PBEsol gives YSc$_{2}$InN$_{4}$ (yttrium scandium indium nitride) (I$\bar{4}$m2, tetragonal) (+1.6% uniaxial strain along [110]) a volume per atom of 12 A^3/atom. PBEsol gives ZnSc2O4 (Fd-3m) (-1% biaxial strain in the (001) plane) an elastic strain energy of 1.763 meV per atom and a half-trace of the in-plane stress tensor (compression negative) of -2.457 GPa. rev-vdW-DF2 gives Ca$_{3}$SnI$_{8}$ (calcium tin iodide) (P3m1, trigonal) (+1% biaxial strain in the (0001) plane, other dimensions held) an average electron effective mass of 0.41 m_0. PET-MAD-S 1.6 (machine-learned potential) predicts that Sb (Im$\bar{3}$m, cubic) has a volume per atom of 27 A^3/atom. In the lab, Sb (R-3m) shows a volume of 30.14 Å³/atom (diffraction).